First-principles data

r²SCAN gives wurtzite tin monocarbide (remark: without LO-TO splitting) a highest zone-center phonon frequency of 646 cm-1.
GGA-PBEsol predicts that B20 RuGe (-1.5% (001) biaxial strain) (remark: without LO-TO splitting) has a highest zone-center phonon frequency of 308 cm-1.
PET-OMat-S (machine-learned potential) predicts that Ag2NiSn (Fm-3m, No. 225) (remark: without LO-TO splitting) has a highest zone-center phonon frequency of 151 cm-1.
PET-OMAD-S (machine-learned potential) predicts that Pb4SiGe5 (Imm2, No. 44) (remark: without LO-TO splitting) has a highest zone-center phonon frequency of 308 cm-1.
LDA gives Co2NiAl6 (P-3m1, No. 164) (remark: without LO-TO splitting) a highest zone-center phonon frequency of 341 cm-1.
PET-MAD-S 1.6 (machine-learned potential) predicts that Al2AsSb (P-4m2, No. 115) (uniaxial [110] strain of -1%) (remark: without LO-TO splitting) has a highest zone-center phonon frequency of 359 cm-1.
SevenNet-l3i5 (machine-learned potential) gives Cr4GaSe8 (F-43m, No. 216) (remark: without LO-TO splitting) a highest zone-center phonon frequency of 272 cm-1.
GGA-PBEsol gives digallium trisulfide (R-3c, No. 167) (remark: without LO-TO splitting) a highest zone-center phonon frequency of 363 cm-1. As measured, Ga2S3 (Cc) has a highest zone-centre phonon of 411 cm⁻¹ (powder, infrared spectroscopy).